Computed values

Q: What does DFT-r2SCAN give for Hf2Si2Ti (No. 127)?
A: The cell length a is 6.800 Å, the unit-cell parameter c is 3.700 Å, the density is 8.948 g/cm3, the average distance from each atom to its closest neighbor is 2.574 Å and the shortest nearest-neighbor distance is 2.424 Å.

Task: estimate the DFT-PBEsol result for NaSi6 (No. 63).
Answer: cell length a 4.129 Å, b 10.50 Å, unit-cell parameter c 12.17 Å, density 2.410 g/cm3, average distance from each atom to its closest neighbor 2.480 Å and average distance d_avg from Si to the 4 nearest atoms 2.375 Å
In experiments on it, a = 4.081, b = 10.579, c = 12.275 Å (on the paper's own axes) and the density is 2.395 g/cm³.

Task: estimate the DFT-r2SCAN result for GeInMg2Sr (No. 107).
Answer: cell length a 4.578 Å and unit-cell parameter c 12.16 Å

Q: What does DFT-PBEsol give for a (10-10) surface slab of Ga2Mg6Mn (about 14 Å thick (on the ordered crystal's own axes)) (remark: not the ground state)?
A: The cell length a is 3.056 Å, the b is 8.033 Å, the average distance from each atom to its closest neighbor is 2.848 Å and the thickness d from the bottommost to the topmost atom is 11.98 Å.

Q: What does DFT-r2SCAN give for PtSi4Ti3 (No. 6)?
A: The cell length a is 4.918 Å, the b is 3.712 Å and the unit-cell parameter c is 6.458 Å.

Q: What does DFT-r2SCAN give for a zinc substitutional on arsenic (Zn_As) in AsBaRh2Sn (No. 107) (1 in 5)?
A: The cell length a is 4.234 Å, the unit-cell parameter c is 12.90 Å, the mean dopant–neighbour distance over the 4 closest atoms is 2.515 Å and the relative variation of the volume per atom is -1.321 %.

Q: What does DFT-r2SCAN give for Cu2S3Sn (No. 8)?
A: The cell length a is 6.633 Å, the b is 11.49 Å, the unit-cell parameter c is 3.876 Å, the density is 4.739 g/cm3, the average distance from each atom to its closest neighbor is 2.317 Å and the average distance d_avg from Sn to the 4 nearest atoms is 2.461 Å.
In experiments on Cu2S3Sn (cubic, F-43m), the density is 4.69 g/cm³ (X-ray density).

Q: What does DFT-r2SCAN give for a manganese substitutional on niobium (Mn_Nb) in cubic perovskite BaNbO3 (No. 221) (25% Mn)?
A: The cell length a is 4.116 Å, the mean dopant–neighbour distance over the 6 closest atoms is 2.167 Å and the relative variation of the volume per atom is 1.161 %.